At the DFT-r2SCAN level, Ru<sub>2</sub>Ga<sub>3</sub> (space group I4/mmm) shows an average volume per atom of 13.8 Å^3/atom.

According to HSE06+D3(BJ), ordered PtTe<sub>1.5</sub>S<sub>0.5</sub> (space group P-3m1) has an average volume per atom of 22.0 Å^3/atom.

According to DFT-PBEsol, Ra<sub>2</sub>AsI (space group R-3m) (uniaxially strained by -2% along [11-20]) has an average volume per atom of 43.6 Å^3/atom.

According to DFT-PBEsol, HgZn<sub>3</sub>Se<sub>2</sub>Te<sub>2</sub> (space group P3m1) (uniaxially strained by +3% along [11-20]) has an average volume per atom of 26.9 Å^3/atom.

At the PET-OMAD-S (machine-learned potential) level, magnesium selenide (space group R3m) shows an average volume per atom of 26.2 Å^3/atom.

According to vdW-DF2, TaW<sub>2</sub>MoP<sub>4</sub> (space group Pmm2) has an average volume per atom of 16.0 Å^3/atom.

At the PET-OMat-S (machine-learned potential) level, VPt<sub>3</sub> (space group Pm-3m) (uniaxially strained by -1% along [111]) shows an average volume per atom of 15.0 Å^3/atom. Measurements on unstrained VPt3 (Pm-3m) find a volume of 14.59 Å³/atom (diffraction).

At the PET-OMat-S (machine-learned potential) level, rutile tin dioxide (+3.6% biaxial strain parallel to (110)) shows an average volume per atom of 13.4 Å^3/atom. When unstrained SnO2 (P42/mnm) is measured, the volume is 11.92 Å³/atom (diffraction).

According to DFT-HSE06, Hg<sub>2</sub>ZnSe<sub>2</sub>Te (space group I-4m2) has an average volume per atom of 29.0 Å^3/atom.

According to PET-MAD-S 1.6 (machine-learned potential), ordered Sc<sub>0.5</sub>Ga<sub>0.5</sub>N (space group P2/m) has an average volume per atom of 10.4 Å^3/atom.

At the rVV10 level, HfSn<sub>2</sub>Se<sub>6</sub> (space group C2/m) shows an average volume per atom of 26.8 Å^3/atom.

According to GFN1-xTB (tight binding), SnSi<sub>5</sub> (space group P3m1) has an average volume per atom of 23.4 Å^3/atom.